DFT results

At the MACE-MPA-0 (machine-learned potential) level, Zn5TeSe4 (Immm) shows a lowest Γ-point phonon frequency excluding acoustic modes (imaginary reported as negative) of -38.21 cm^-1.
According to DFT-HSE06, CsRbAu2F8 (Imm2) has an average volume per atom of 19.5 Å^3/atom.
At the DFT-HSE06 level, BaCuBSe3 (C2/m) (at 6 GPa) (remark: without LO-TO splitting) shows a maximum zone-center phonon frequency (no LO-TO splitting) of 782 cm^-1.
At the SevenNet-l3i5 (machine-learned potential) level, Ca3InN (Pm-3m) (remark: without LO-TO splitting) shows a maximum zone-center phonon frequency (no LO-TO splitting) of 272 cm^-1.
According to MS1, Al8NP7 (P-4m2) (under an applied pressure of 3 GPa) has an average volume per atom of 18.5 Å^3/atom.
At the rev-vdW-DF2 level, AlBN2 (Cm) (biaxial ε∥ = +1%, (100) plane) shows an E_strain of 3.036 meV per atom and an average in-plane normal stress (+ tensile, − compressive) of 5.449 GPa.
According to B1WC, RbNaSe (P4/nmm) has a theoretical min. direct gap of 2.978 eV.
According to DFT-PBEsol, AgAlSeTe (Cc) has a ΔEf of -0.42 eV per atom.
At the r2SCAN+rVV10 level, Cu2MgSiSe2Te2 (C2) shows a conduction-band effective mass of 0.16 m_e.
At the r2SCAN+rVV10 level, GePtO4 (Cmmm) (remark: doubtful: it includes the strain energy of another functional's geometry) shows a ΔEf of -1.28 eV per atom.
According to r2SCAN+D3(BJ), hexagonal Sb2Te (-0.8% uniaxial strain parallel to [1-100]) (remark: without LO-TO splitting) has a maximum zone-center phonon frequency (no LO-TO splitting) of 177 cm^-1. In experiments on Sb2Te (P-3m1), the highest zone-centre phonon is 162 cm⁻¹ (film, Raman at room temperature).
At the DFT-PBEsol level, NbW3 (Immm) (under an applied pressure of 8 GPa) shows a density of electronic states g(E) within roughly 0.2 eV on either side of the Fermi level of 0.385 states/eV per atom and an average Fermi velocity of 8.032 10⁵ m/s.
According to PET-OMat-S (machine-learned potential), ordered Zr0.5Ti0.5Ta2Mo3 (C2/m) (under an applied pressure of 5 GPa) has an average volume per atom of 16.5 Å^3/atom.
At the DFT-r2SCAN level, ZnHgSe2 (Cm) (+1% uniaxial strain along [001]) shows an a-axis length of 15.47 angstrom, a cell length b of 4.140 angstrom, a unit cell dimension c of 7.342 angstrom, a mass per unit volume of 6.760 g/cm3, an average nearest-neighbor distance of 2.516 angstrom and a smallest first-neighbour distance of selenium of 2.447 angstrom.
At the DFT-HSE06 level, ordered Hf0.5Zr0.5TaGe (I4mm) (+0.5% uniaxial strain parallel to [110]) shows a density of electronic states g(E) within roughly 0.2 eV on either side of the Fermi level of 0.331 states/eV per atom, an E_strain of 0.471 meV per atom and a longitudinal stress in uniaxial tension (+) or compression (−) of 1.646 GPa.
According to DFT (LDA), ScMnPb (P63/mmc) has a net spin moment of 0.83 μB per atom.
At the r2SCAN+rVV10 level, ordered GaP0.25As0.5Sb0.25 (I-4) shows a theoretical bandgap energy of 0.88 eV.
At the DFT-PBEsol level, Hg5BeSe2Te4 (P3m1) shows an average volume per atom of 30.5 Å^3/atom.
According to DFT-HSE06, ordered Cd0.2Zn0.8Se0.2Te0.8 (R3m) (biaxial ε∥ = +1.2%, (10-10) plane) has a strain perpendicular to the (10-10) plane of -0.944 %.
According to DFT-r2SCAN, Ir3PtSn8 (Pm-3m) has a ΔEf of -0.35 eV per atom.
According to vdW-DF-cx, AuInSe2 (R3m) (remark: without LO-TO splitting) has a maximum zone-center phonon frequency (no LO-TO splitting) of 162 cm^-1.
According to DFT-r2SCAN, ordered Sn0.375Si0.125Ge0.5 (Pm) has a mass per unit volume of 5.231 g/cm3, an average nearest-neighbor distance of 2.514 angstrom, an a-axis length of 5.978 angstrom, a cell length b of 4.221 angstrom, a unit cell dimension c of 8.489 angstrom and a conventional-cell β of 90.19 deg.
At the DFT-r2SCAN level, Si4C3Ge (P-43m) (biaxial ε∥ = +1%, (001) plane) shows an average volume per atom of 12.8 Å^3/atom.
According to OFR2, Ca2AuIn (P4/mmm) has an average volume per atom of 25.2 Å^3/atom.
At the SOGGA level, ordered Mg0.5Zn0.5S0.75Se0.25 (P3m1) (+2% [11-20] uniaxial strain, lateral dimensions fixed) shows a direction-averaged optical dielectric constant of 5.342 and a n∞ (orientational average) of 2.311.
At the DFT (LDA) level, CsNaH2I4 (I422) shows a ΔEf of -0.98 eV per atom.
According to DD-RSH-CAM, ordered Mg0.2Zn0.8Se0.2Te0.8 (R3m) (under an applied pressure of 1 GPa) has a theoretical bandgap energy of 2.15 eV.
According to DFT-r2SCAN, Mg2HfO4 (C2/m) (biaxial ε∥ = -1.5%, (100) plane) has a theoretical bandgap energy of 4.53 eV.
At the SevenNet-l3i5 (machine-learned potential) level, ordered GeSe0.75Te0.25 (Cmmm) shows a lowest Γ-point phonon frequency excluding acoustic modes (imaginary reported as negative) of -97.36 cm^-1.
At the DFT-PBEsol level, La2C2N4ClF (Pm) shows a direction-averaged optical dielectric constant of 4.548 and a n∞ (orientational average) of 2.133.
According to DFT-PBEsol, Fr2KAsH2F4 (I4/mmm) has an average volume per atom of 19.7 Å^3/atom.
At the DFT-HSE06 level, Ag2ZnSiO4 (Pc) (-1.5% biaxial strain in the (001) plane) shows a theoretical bandgap energy of 2.22 eV.